Simulation summary

CsPdO6Br (No. 149), keeping the CsPdO6I lattice / hybrid DFT (HSE06) / theoretical band gap: 2.68 eV
CsRb2BiO4 (No. 121) / HSEsol / theoretical band gap: 3.48 eV
Pb2Zn3Te5 (No. 160), external pressure of 3 GPa / r2SCAN0 / theoretical band gap: 1.44 eV
Cd5Hg2STe6 (Cm), -1.2% biaxial strain in the (001) plane / DFT-LDA (remark: doubtful: the gap is so narrow that the bands may be crossed or inverted) / theoretical band gap: 0.06 eV
TiAu2 (No. 139), +3.6% shear, axes [100] and [001] / PBEsol+DMFT / theoretical band gap: 0.00 eV
Mn3GaVSe8 (No. 160), (0001)-plane biaxial strain: +1%, cell clamped out of plane / hybrid DFT (HSE06) (remark: doubtful) / theoretical band gap: 0.00 eV
Ca5CrNi2O8 (No. 123) / hybrid DFT (HSE06) / theoretical band gap: 0.00 eV
Ti3WAlCo (No. 38) / MS-PBEl / theoretical band gap: 0.00 eV
CuAuIn3 (P2/m) / N12 / theoretical band gap: 0.00 eV
Pb2MoWO8 (No. 82) / AM05 / theoretical band gap: 3.00 eV
Cu2AuAl (No. 123), keeping the Pd2AuAl lattice / hybrid DFT (HSE06) / theoretical band gap: 0.00 eV
Sn3Bi (No. 122) / hybrid DFT (HSE06) / theoretical band gap: 0.00 eV
WRu2Ni (P4/mmm) / HSE12 / theoretical band gap: 0.00 eV
Co3NiGe4 (No. 12) / r2SCAN+rVV10 / theoretical band gap: 0.00 eV
Be2Si2P3As (P1), P1 order with 58% unlike pairs / optB86b-vdW / theoretical band gap: 0.48 eV
LaAlS3 (R-3c), +3% uniaxial strain along [1-100] / optB88-vdW (remark: doubtful: the cells may differ in a second way, such as a distortion that only some of them made, so their differences needn't come from the stated change) / theoretical band gap: 1.41 eV
Co2Ag3Al3 (No. 123), external pressure of 10 GPa / hybrid DFT (HSE06) / theoretical band gap: 0.00 eV
MoF3 (molybdenum trifluoride) (No. 221) / WC / theoretical band gap: 0.32 eV
LaZn2SbAs (No. 129) / DFT (PBEsol) / theoretical band gap: 0.00 eV
SrCoCdGa2 (No. 123), keeping the SrCoZnGa2 lattice / DFT (PBEsol) / theoretical band gap: 0.00 eV
Ba2AuAg3Pb4 (P-4m2) / BEEF-vdW / theoretical band gap: 0.00 eV
Cs3Na3Sb2 (No. 156) / SG4 / theoretical band gap: 0.27 eV
AgGaS2 (silver thiogallate) (No. 160), keeping the AgAlS2 lattice / hybrid DFT (HSE06) / theoretical band gap: 1.62 eV; vs experimental value: unstrained AgGaS2 (I-42d): band gap 2.7 eV (77 K, photoluminescence excitation)
Co6Fe3Al2In (No. 71) / hybrid DFT (HSE06) / theoretical band gap: 0.00 eV